DFT results

formula & symmetry & lab value & functional & volume per atom [A^3/atom] \\
\hline
Zr5Ni & P4/mmm & - & r²SCAN & 20.9 \\
Hf3Pd4In & P4/mmm & - & r²SCAN & 18.0 \\
K2AgLaBr6 & P2_1/c & - & r2SCAN+rVV10 & 32.7 \\
Sc2NiGe3 & Cm & - & r²SCAN & 16.8 \\
C17H13FO4S & P-1 & - & r2SCAN+rVV10 & 9.2 \\
CuPdCl6 & C2/m & - & r2SCAN+U+rVV10 & 21.7 \\
BaCaGa4O8 & P-31m & BaCaGa4O8 (Imm2): volume = 14.01 Å³/atom (293 K, diffraction) & r²SCAN & 13.7 \\
Ba2HgTe2F2 & P-4m2 & - & r2SCAN+rVV10 & 27.8 \\
HfFeIr4Zn2 & P4/mmm & - & r²SCAN & 14.4 \\
Nb2CrMn3 & R-3m & - & r²SCAN & 14.2 \\
PtTi3N2 & P63/mmc & - & r²SCAN & 11.6 \\
Y3Pd3Al2 & P6_3/mcm & - & r²SCAN & 20.3 \\
Cu2AuGeS4 & I-42m & - & r²SCAN & 19.1 \\
NiSi3P3 & P21 & - & r²SCAN & 15.9 \\
Ta6W5Ga & Immm & - & r²SCAN & 16.8 \\
RaGaSnH & P3m1 & - & r2SCAN+rVV10 & 25.3 \\
Al2GeTe4 & I-4 & - & r2SCAN+rVV10 & 33.2 \\
Y3Ga3AlGe2 & P-62m & - & r²SCAN & 20.3 \\
Y3Rh4Ga2 & C2/m & - & r²SCAN & 19.4 \\
LaAl3H12 & R-3m & - & r²SCAN & 12.4 \\
C6H20CoN2O12 & P-1 & volume = 8.52 Å³/atom (298 K, diffraction) & r2SCAN+U+rVV10 & 8.0 \\
KNaFe2Br6 & C2/c & - & r2SCAN+U+rVV10 & 30.5 \\
C4H5N3 & Cmc2_1 & - & r2SCAN+rVV10 & 9.3 \\
CrTaO4 & Cmmm & - & r2SCAN+U & 10.9 \\